First-principles data

Q: What does PBE+D3(BJ) give for AuInSSe in Pmm2?
A: The V/N is 22.4 Å^3/atom.

Task: estimate the rSCAN result for AgCuSnBi in P3m1.
Answer: V/N 22.5 Å^3/atom

Task: estimate the MACE-MPA-0+D3(BJ) (machine-learned potential) result for KLaHf₂O₆ in P4/mmm (at 3 GPa).
Answer: V/N 13.6 Å^3/atom

Experimentally, unstrained MgO (Fm-3m) has a volume of 9.35 Å³/atom (300 K, diffraction).
Q: What does PET-OMAD-S (machine-learned potential) give for MgO in Fm3̄m (-1.2% biaxial strain in the (111) plane)?
A: The V/N is 9.2 Å^3/atom.

Q: What does PBEsol give for InGa3Al4N8 in Cm (+1% uniaxial strain along [001])?
A: The V/N is 11.4 Å^3/atom.

Task: estimate the PBE result for Zr₂GeO₆ in P3̄m1.
Answer: V/N 10.6 Å^3/atom

Task: estimate the PBE+D3(BJ) result for W2S3Se in P-3m1 (P-3m1 order with 20% unlike pairs).
Answer: V/N 18.0 Å^3/atom

Q: What does MACE-MPA-0 (machine-learned potential) give for Pb₃ZrTi₂O₉ in Cmmm (at 5 GPa)?
A: The V/N is 13.0 Å^3/atom.

Q: What does PBE give for MnNiP2 in P-3m1?
A: The V/N is 12.7 Å^3/atom.

In experiments on unstrained C (P63/mmc), the volume is 5.56 Å³/atom (diffraction).
Task: estimate the non-SCC DFTB (tight binding) result for hexagonal diamond (C) (-4.5% biaxial strain in the (10-10) plane).
Answer: V/N 5.2 Å^3/atom

Experiment gives ZrSi (Pnma) a volume of 17.41 Å³/atom (diffraction).
Q: What does LDA give for FeB-type ZrSi?
A: The V/N is 16.9 Å^3/atom.

Task: estimate the PBEsol result for InAlAsSb in Pm (+2.25% uniaxial strain along [100]).
Answer: V/N 28.9 Å^3/atom

Task: estimate the PBE result for Tb₅Ni₂Bi in I4/mcm.
Answer: V/N 25.3 Å^3/atom

Q: What does PBE give for MgGePBi in R3m (-0.8% uniaxial strain along [1-100])?
A: The V/N is 26.2 Å^3/atom.

Q: What does PBEsol give for MoSi4C5 in P3m1?
A: The V/N is 10.9 Å^3/atom.

Q: What does MACE-MPA-0 (machine-learned potential) give for CoRuAl₂ in P4/mmm (-1.5% uniaxial strain along [001])?
A: The V/N is 12.6 Å^3/atom.

In experiments on NbC (Fm-3m), the volume is 11.16 Å³/atom (diffraction).
Task: estimate the MACE-MPA-0 (machine-learned potential) result for NbC in P3m1 (remark: doubtful: it relaxed to a cell whose proportions differ from the given one's by over 8%).
Answer: V/N 12.9 Å^3/atom

Q: What does PET-OMat-S (machine-learned potential) give for RuAl₂ in I4/mmm?
A: The V/N is 14.0 Å^3/atom.

Measurements on GeTe (Fm-3m) find a volume of 27.27 Å³/atom (diffraction).
Task: estimate the PBEsol result for alpha-GeTe in R3m.
Answer: V/N 27.4 Å^3/atom

Q: What does PBE give for MnWF₆ in R3̄?
A: The V/N is 16.5 Å^3/atom.

Task: estimate the PET-MAD-S 1.6 (machine-learned potential) result for TiZrC₂ in P6₃mc.
Answer: V/N 13.3 Å^3/atom

Q: What does PBE give for Ta3SnS6 in P63/mcm (-3% biaxial strain in the (0001) plane)?
A: The V/N is 20.5 Å^3/atom.

Q: What does PBE+D3(BJ) give for Al₃B₅N₈ in P3m1?
A: The V/N is 10.0 Å^3/atom.

Q: What does LDA give for YSc₂N₃ in P4/mmm (-1.5% biaxial strain in the (100) plane)?
A: The V/N is 11.7 Å^3/atom.

Task: estimate the SevenNet-0 (machine-learned potential) result for Cu₂InAlO₄ in P3̄m1.
Answer: V/N 12.2 Å^3/atom

Q: What does PBEsol give for TaNbP₂ in Imm2 (-0.8% biaxial strain in the (001) plane)?
A: The V/N is 15.4 Å^3/atom.

Q: What does PBEsol give for VTi₂ZrN₄ in P2/m?
A: The V/N is 9.8 Å^3/atom.

In experiments on unstrained K2AgBi (C2221), the volume is 35.01 Å³/atom (diffraction).
Q: What does PET-OMAD-S (machine-learned potential) give for K2AgBi in Cmcm (-1.5% uniaxial strain along [100])?
A: The V/N is 34.1 Å^3/atom.

Experimentally, LaSe (Fm-3m) at ambient pressure has a volume of 27.60 Å³/atom (diffraction).
Task: estimate the rev-vdW-DF2 result for B1 LaSe (at 3 GPa).
Answer: V/N 27.4 Å^3/atom

Task: estimate the SevenNet-0 (machine-learned potential) result for MgZnO2 in Cm (+0.5% biaxial strain in the (010) plane).
Answer: V/N 12.4 Å^3/atom

Task: estimate the PBE+D3(BJ) result for NbMo3SSe7 in P3m1.
Answer: V/N 19.7 Å^3/atom

Q: What does PET-MAD-S 1.6 (machine-learned potential) give for TiWCN in Pmm2?
A: The V/N is 10.2 Å^3/atom.